DFT results

FeLiP [P4/nmm]; vdW-DF2; mean density of states in a window of roughly ±0.2 eV centred on E_F: 0.580 states/eV per atom
TiHfLaKO6 [F-43m]; r²SCAN+rVV10 (remark: doubtful); CBM effective mass: 0.67 m₀
siderite (FeCO3) [R-3c], -2% biaxial strain in the (11-20) plane; DFT-PBEsol; mean density of states in a window of roughly ±0.2 eV centred on E_F: 0.847 states/eV per atom; spin polarisation near the Fermi level: -100 %; max. atomic spin moment m_s: 3.342 μB; total energy per atom referenced to zero strain: 3.997 meV per atom; half-trace of the in-plane stress tensor (compression negative): -3.573 GPa; vs observed: unstrained FeCO3 (calcite type, R-3c): ordered moment = 5 μB (for Fe, neutron diffraction)
Hf2CaBaO6 [P4/mmm]; SCAN; CBM effective mass: 0.50 m₀
GaInLu2Se6 [P-6m2], at 6 GPa; PET-OMAD-S+D3(BJ) (machine-learned potential); atomic volume: 23.5 Å³ per atom
Na2HCl [R-3m]; PBEsol+D3(BJ); formation energy: -1.17 eV atom⁻¹
AlGaN2 [P3m1]; DFT-PBE; CBM effective mass: 0.23 m₀
platinum monosilicide (PtSi) [P63/mmc], at 12 GPa; DFT-PBEsol; atomic volume: 14.9 Å³ per atom; vs observed: PtSi (Pnma) at ambient pressure: volume = 14.79 Å³/atom (diffraction)
zinc-blende ZnS [F-43m]; DFT (LDA); theoretical minimum direct band gap: 1.925 eV; vs observed: band gap = 3.68 eV (cubic, 298 K)
CuCo [P4/nmm]; EAM (force field) (remark: without LO-TO splitting); ω_max(Γ): 300 cm-1
SnGeO4 [Cmmm], +0.75% uniaxial strain parallel to [010]; DFT (r2SCAN); total energy per atom referenced to zero strain: 0.702 meV per atom; stress along the uniaxial loading direction (positive for tension): 3.249 GPa
Mg2TeS [P4/mmm]; DFT-PBE; elastic stiffness c33: 111.0 GPa; elastic stiffness c44: 35.98 GPa; polycrystalline Poisson's ratio ν (Hill average): 0.229; isotropic aggregate V_P: 5.256 km s⁻¹; polycrystalline shear wave velocity: 3.115 km s⁻¹; Debye temperature Θ_D from the average sound velocity: 363.8 K
YGa7P8 [P3m1]; RPBE; hole effective mass (harmonic mean over directions): 0.274 m₀
MoHfS2Te2 [P3m1], (0001) biaxial strain, ε = -1.6%; SCAN; theoretical E_g: 0.00 eV
NiPt3Si4 [Pm], (001) biaxial strain, ε = -2%; PET-OMAD-S (machine-learned potential); total energy per atom referenced to zero strain: 9.743 meV per atom; half-trace of the in-plane stress tensor (compression negative): -5.702 GPa
GdGa2AlO6 [R3], +1.5% uniaxial strain along [0001], other dimensions held; MACE-MPA-0 (machine-learned potential); total energy per atom referenced to zero strain: 1.731 meV per atom; stress along the uniaxial loading direction (positive for tension): 3.446 GPa
TaZrPb2O6 [P4/mmm]; DFT (r2SCAN); atomic volume: 13.9 Å³ per atom
Hf3ZrS8 [P-4m2]; LAK (remark: doubtful: it includes the strain energy of another functional's geometry); formation energy: -1.53 eV atom⁻¹
BiSbSe2Te [R3m]; LDA (VWN); theoretical E_g: 0.27 eV; vs observed: BiSbSe2Te (tetradymite solid solution, R-3m): band gap = 0.3 eV (77 K, scanning tunneling spectroscopy)
ZnSr2N2 [I4/mmm], (100) biaxial strain, ε = -1%; DFT-PBEsol (remark: without LO-TO splitting); ω_max(Γ): 677 cm-1
MoTa4C5 [R-3m]; DFT (LDA); mean density of states in a window of roughly ±0.2 eV centred on E_F: 0.361 states/eV per atom
β-cuprous mercuric iodide [I-42m]; DFT (LDA); bulk elastic modulus: 36 GPa
Pb2ZrSnO6 [P4mm], +0.5% biaxial strain in the (110) plane; DFT-PBEsol; CBM effective mass: 0.38 m₀
Ni2AuFe [Pmma]; EAM (force field); atomic volume: 12.6 Å³ per atom
NBT (NaBiTi2O6) [P4mm]; LAK; theoretical minimum direct band gap: 3.105 eV; vs observed: Bi0.5Na0.5TiO3 (rhombohedral perovskite, R3c): band gap = 3.3 eV
WSO6, 2D form; DFT-PBEsol (remark: without LO-TO splitting); ω_max(Γ): 1413 cm-1
ZrOSe [P-4m2], lattice fixed to that of ZrOS; DFT-PBE (remark: doubtful: it relaxed to a cell whose proportions differ from the given one's by over 8%); CBM effective mass: 0.46 m₀
arsenic sulfoiodide (AsSI) [Pnma], (001) biaxial strain, ε = +1%; PET-OMat-S+D3(BJ) (machine-learned potential); atomic volume: 26.9 Å³ per atom
1T-niobium(IV) telluride [P-3m1], +1.12% [1-100]/[0001] shear strain; PBE+D3(BJ) (remark: without LO-TO splitting); ω_max(Γ): 259 cm-1; vs observed: unstrained NbTe2 (monoclinic distorted 1T, C2/m): highest zone-centre phonon = 254.1 cm⁻¹ (Raman spectroscopy)
A-gadolinium(III) oxide; WC; max. atomic spin moment m_s: 6.896 μB
Ti3Ta3Ru4Cu2 [P-3m1], +2.4% biaxial strain in the (0001) plane, other dimensions held; DFT (r2SCAN) (remark: doubtful); total energy per atom referenced to zero strain: 25.51 meV per atom
MgY2Te4 [P-6m2]; PET-OMat-S (machine-learned potential); atomic volume: 40.8 Å³ per atom